First-principles data

compound	symmetry	lab value	method	remark	computed E_gap [eV]
cubic spinel ZnGa₂O₄	-	-	HSE06	-	4.4
OsSi2P4	Pc	-	an optimally tuned hybrid with spin-orbit coupling	-	1.2
α-Sb₂O₃	-	band gap 4.2 eV (senarmontite)	DD-r2SCANH with spin-orbit coupling	-	4.8
tetragonal V₂O(PO₄)	-	V2O(PO4) (C2/c): band gap 0.48 eV (thermal activation of resistivity)	HSE06	-	0.0
PbTiSnO₆	P2₁/c	-	HSE06	-	3.0
BeAl₂SiO₆	Pnma	-	HSE06	-	7.9
Nb₂SiTe₄	P2₁/c	band gap 0.39 eV (monoclinic layered, 77 K, scanning tunnelling spectroscopy)	HSE06	-	0.4
Zn3Sn(CN2)4	C2	-	HSE06	-	3.6
K₂PtTe₂	Immm	-	DD-RSH-CAM with spin-orbit coupling	-	1.8
NaCaSb	P-62m	-	r2SCAN+rVV10	-	1.3
BaCuSi	Pnma	-	r2SCAN	-	0.0
Sr₃Ga₂O₆	I4/mmm	-	HSE06	-	2.9
Ti₃O₃N₂	Cmcm	-	HSE06	-	3.4
Sr₃AlN₃	Cmce	-	HSE06	-	2.3
GaMo₄S₈	F4̄3m	-	HSE06	-	1.0
Ti₃Sn₂B₄	Immm	-	r2SCAN	-	0.0
Bi₁₂MnGa₁₁O₄₈	Cmmm	-	HSE06	-	0.0
ZnBeTe2	P-4m2	-	HSE06	-	2.5
Sr3PdO4	P2/m	-	r2SCAN	-	0.3
BaAu₂SiSe₄	I222	-	HSE06 with spin-orbit coupling	-	1.3
Hf₁₅Ti₇WMoO₄₈	Cmm2	-	r2SCANh	-	1.7
MgZn₃(SeH)Se₃Cl	P2₁/m	-	HSE06+D3	-	3.0
MgSnTe₂	R3̄m	-	HSE06 with spin-orbit coupling	-	0.0
Ta₂Te₂O₁₁	C2/c	-	r2SCANh	-	2.9
ZnAs2O4	P42/mbc	-	HSE06	-	4.2
Sb₂SiO₅	Cmc2₁	-	HSE06	-	4.5
Ag16PtUTa14O48	R-3	-	r2SCANh	-	2.4
Tb₃InSe₆	Pnnm	-	HSE06	4f levels left out	1.4
TlGe₂PH₄Cl₆	P2₁	-	HSE06	-	4.0
HgZnSnGeP₄	I4̄	-	DD-r2SCANH with spin-orbit coupling	-	1.4
Ti2TaPo(PO4)6	R3	-	r2SCANh	-	1.0
Rb₂ZnSiSe₄	I4̄2m	-	HSE06	-	3.5